Calculated properties

Na$_6$SbBi in No. 187, +2% [0001] uniaxial strain, lateral dimensions fixed / PET-MAD-S 1.6 (machine-learned potential) / lowest zone-centre optic mode frequency (negative when imaginary): 46.22 cm^-1
cubic ZrO$_2$, at a pressure of 6 GPa / PBE0 / calculated E$_g$^dir: 6.304 eV; vs experiment: ZrO2 (monoclinic, P21/c) at ambient pressure: smallest direct gap 5.3 eV (electron energy loss spectroscopy)
CuScF$_4$ in No. 166 / SevenNet-0 (machine-learned potential) / C11: 120.4 GPa / C12: 72.96 GPa / C13: 47.56 GPa / C33: 81.97 GPa / C44: -122.1 GPa
tetragonal K2SnBr6 in P4/mnc, -1.2% biaxial strain in the (001) plane / PBE0@PBE / calculated band-gap energy: 3.4 eV
Sn2Pt2S7Se in Cm / PET-OMat-S (machine-learned potential) / volume per atom: 23 Å³/atom
Al$_4$Ga$_3$N$_5$As$_2$ in No. 160 / PW91 / volume per atom: 14 Å³/atom
TiNbCN in No. 160 / DFT-PBE / density of states within about 0.2 eV of the Fermi energy: 0.355 states/eV per atom / mean Fermi velocity ⟨v$_F$⟩: 6.146 10⁵ m/s
Al$_2$S$_3$ in No. 167 / DFT-PBEsol / CBM effective mass: 0.45 m_0
TiO in No. 194 / GFN1-xTB (tight binding) / density of states within about 0.2 eV of the Fermi energy: 0.848 states/eV per atom / mean Fermi velocity ⟨v$_F$⟩: 0.833 10⁵ m/s / relative total energy (C2/m phase taken as zero): 205.8 meV/atom
AuSn$_8$Sb in No. 21, +3% equibiaxial strain in (100) / DFT-PBE / lattice constant a: 6.434 Å / lattice parameter b: 12.95 Å / length of lattice vector c: 6.982 Å / calculated density: 7.239 g/cm³ / average distance from each atom to its closest neighbor: 2.983 Å / shortest Sn–neighbor distance in the first coordination shell: 2.935 Å
Ga$_2$AlPAs$_2$ in No. 44 / DFT (LDA) (remark: without LO-TO splitting) / ω$_{max}$(Γ): 426 cm^-1
Ni3SO6 in R3 / DFT-PBEsol / volume per atom: 9 Å³/atom